First-principles data

formula  space group  system  experiment  method  remark  result
HgZn3S3Se  P3m1, no. 156  Ag substituting for Hg (Ag_{Hg}) (next to 4 S), Ag doping level: 12.5%  -  PBEsol+D3(BJ)  doubtful  total spin magnetic moment of the cell 0.465 Bohr magnetons; largest local spin magnetic moment μ_spin 0.065 Bohr magnetons
Ba3Mg2(1 0 1) surface  P4/mmm, no. 123  film thickness 8.4 Å  -  r2SCAN+SOC  -  work function Φ 2.62 eV
FeZn2Al6  P-62m, no. 189  -  -  DFT (LDA)  -  density of electronic states g(E) within roughly 0.4 eV on either side of the Fermi level 0.429 states/eV per atom
CaLaZnIn  -  (110) surface slab, approx. thickness 8 Å, Sr instead of the outermost Ca  -  DFT-r2SCAN  -  work function Φ 3.14 eV
YScAg4(1 0 0) surface  Cmmm, no. 65  film thickness 5.1 Å  -  DFT-HSE06  -  computed energy gap 0.00 eV
CoPd3Zr2Si4  C222, no. 21  -  -  LDA+SOC  -  density of electronic states g(E) within roughly 0.4 eV on either side of the Fermi level 0.571 states/eV per atom; largest local spin magnetic moment μ_spin 0.607 Bohr magnetons; max. abs. orbital moment on a single atom 0.042 Bohr magnetons
Na2CdTiO4  I-4  N substituting for O, 1 in 16  -  DFT-PBEsol  -  computed HOMO-LUMO gap 0.460 eV
Ba4ZnAg3Pb4  Imm2, no. 44  -  -  SevenNet-l3i5 (machine-learned potential)  -  bulk modulus B_0 32 GPa
Mo6PtGa  Pm-3, no. 200  -  -  HISS  doubtful: the average over energy may be far from the value at the Fermi level itself, and can even change the other way  density of electronic states g(E) within roughly 0.4 eV on either side of the Fermi level 0.470 states/eV per atom
NbMo3S2Se6  P3m1, no. 156  -  -  r2SCAN+rVV10  -  unit-cell parameter a 3.313 Å; c 25.66 Å
Sr3Rh8B6  Fmmm  -  -  HISS  -  density of electronic states g(E) within roughly 0.4 eV on either side of the Fermi level 0.186 states/eV per atom
YScGa2N4  P2/m, no. 10  neutral missing N atom (V_{N}) (next to 3 Ga, 1 Sc and 2 Y), 32 atoms/cell  -  DFT-r2SCAN  -  total spin magnetic moment of the cell 1 Bohr magnetons; largest local spin magnetic moment μ_spin 0.106 Bohr magnetons
Ba2Pt3PdGa4  C222, no. 21  Sn substituting for Ga (Sn_{Ga}) (site 2 of 3), sublattice concentration 1/12  -  DFT-r2SCAN  -  density of electronic states g(E) within roughly 0.4 eV on either side of the Fermi level 0.491 states/eV per atom
BaPdGe2(11-20) surface  R-3m, no. 166  film thickness 12.8 Å  -  DFT-PBEsol  -  surface energy γ 0.80 J/m^2
Ag14GaSn  Amm2, no. 38  neutral missing Ag atom (V_{Ag}) (site 2 of 7), 32-atom supercell, referenced to the pure elements  -  DFT-PBEsol  -  formation enthalpy 1.10 eV
BaO  F-43m  -  BaO (rock salt, Fm-3m): shear modulus = 36.79 GPa (296 K, adiabatic, Hill average of single-crystal constants, ultrasonic pulse), Poisson's ratio = 0.297 (298 K, adiabatic, Hill average of single-crystal constants, ultrasonic pulse)  BEEF-vdW  -  isotropic shear modulus μ (Hill approximation) 9.80 GPa; VRH-averaged elastic modulus E 27.48 GPa; C11 52.80 GPa; C12 44.02 GPa; C44 16.62 GPa; Hill-averaged Poisson ratio 0.402
Rh5NiAl4(1 1 0) surface  P4/mmm, no. 123  film thickness 4.2 Å  -  DFT-r2SCAN  -  computed energy gap 0.00 eV
BaAu2GaAl  I-4m2  (100) surface, 8.9 Å film  -  DFT-HSE06  -  computed energy gap 0.00 eV
CuHg2GaTe4  I-42m, no. 121  Ni substituting for Cu (Ni_{Cu}), sublattice concentration 1/4  -  MS0  doubtful: it includes the strain energy of another functional's geometry  substitutional energy 0.29 eV
MoFeRhNi  I-4m2, no. 119  neutral Fe on the Ni site (Fe_{Ni}), 36 atoms/cell  -  DFT-PBEsol  -  density of electronic states g(E) within roughly 0.4 eV on either side of the Fermi level 0.866 states/eV per atom; spin polarisation of the electronic states near the Fermi level -15.44 %; total spin magnetic moment of the cell 20.88 Bohr magnetons; largest local spin magnetic moment μ_spin 2.236 Bohr magnetons
ZnFePO5  P-1  neutral Fe vacancy (site 2 of 2), 32-atom cell  -  DFT-r2SCAN  -  total spin magnetic moment of the cell 4 Bohr magnetons; largest local spin magnetic moment μ_spin 3.280 Bohr magnetons
chalcopyrite CuAlSe2  -  Ag substituting for Al (Ag_{Al}), sublattice concentration 1/8  -  DFT-r2SCAN  -  substitutional energy 2.63 eV
YCuTe2  P2/m  As substituting for Te (next to 2 Cu), 1 in 16  undoped YCuTe2 (low-temperature trigonal, P-3m1): band gap = 0.6 eV (ceramic)  DFT-HSE06  -  computed largest E_g near the Fermi energy 0.814 eV; computed HOMO-LUMO gap 0.000 eV
Ir2Cu3Al3  P3m1, no. 156  -  -  DFT-r2SCAN  -  volume per atom 14.3 Å^3/atom
Al5P3As2  Cm, no. 8  -  -  r2SCAN+D3(BJ)  -  computed direct band gap 2.104 eV
HfNbCSn  P6_3mc, no. 186  -  -  r2SCAN+SOC  -  density of electronic states g(E) within roughly 0.2 eV on either side of the Fermi level 0.510 states/eV per atom
ZrTeS4  P2/m, no. 10  two-dimensional (2D) nanosheet, N = 4 layers  -  r2SCAN+rVV10  doubtful  electron effective mass m* 0.39 m₀
scheelite-type ZrSiO4  -  Sb substituting for Zr (Sb_{Zr}), sublattice concentration 1/4  undoped ZrSiO4 (body-centred tetragonal, I41/amd): band gap = 6.5 eV (approximate experimental value)  DFT-PBEsol  -  computed largest E_g near the Fermi energy 2.332 eV; computed HOMO-LUMO gap 0.000 eV
Fe2CoSi  I4/mmm, no. 139  -  Fe2CoSi (F-43m): saturation moment per atom = 1.3 μB (polycrystal, 1.8 K, SQUID magnetometry)  DFT-PBEsol  -  net magnetic moment μ 1.06 Bohr magnetons per atom
HfTaC2(1 0 1) surface  P4/nmm, no. 129  film thickness 9.0 Å  -  HSE03  -  computed energy gap 0.00 eV
Mg8YAg4  C2/m  Li substituting for Mg (12-fold site), 1 in 16  -  DFT-r2SCAN  -  unit-cell parameter a 11.19 Å; b lattice parameter 9.721 Å; c 5.625 Å; mean dopant-site bond length (CN = 12) 3.032 Å; relative change in mean atomic volume -0.775 %
LaY2Fe8Ni  R3m, no. 160  -  -  MACE-MPA-0 (machine-learned potential)  -  transverse acoustic velocity v_T in polycrystalline form 2.540 km/s; Debye temperature derived from elastic moduli 336.4 K